DFT results

Ga₆AlP₇ (space group #160), ε_[112̄0] = +1%, uniaxial / PET-OMat-S+D3(BJ) (machine-learned potential) / V/N: 20 Å³ per atom
Li₂NbBiO₆ (space group #146), R3 configuration, 46% heteroatomic pairs / PBEsol / V/N: 12 Å³ per atom
Ca₃MgO₄ (space group #123) / SevenNet-0 (machine-learned potential) / V/N: 13 Å³ per atom
AgCuCl₂ (space group #156), +1.2% (0001) biaxial strain / GFN1-xTB (tight binding) / V/N: 24 Å³ per atom
GaAl₂P₃ (space group #156) / PBEsol / V/N: 20 Å³ per atom
RhCu (space group #187) / PBE / V/N: 13 Å³ per atom
β-ZrNI, -1% (0001) biaxial strain / rev-vdW-DF2 / V/N: 21 Å³ per atom
ordered PbS₀.₂Te₀.₈ (space group #139), +0.75% (001) biaxial strain / GFN1-xTB (tight binding) / V/N: 29 Å³ per atom
ScZnTlC₂ (space group #115) / PBE / V/N: 17 Å³ per atom
Co2Cu (space group I4/mmm) / MACE-MPA-0 (machine-learned potential) / V/N: 11 Å³ per atom
Ga2PN (space group P-4m2), at 2 GPa / r2SCAN+rVV10 / V/N: 15 Å³ per atom
Cu3Au-type ScPt₃ / MACE-MPA-0 (machine-learned potential) / V/N: 16 Å³ per atom [measured: volume 15.45 Å³/atom (diffraction)]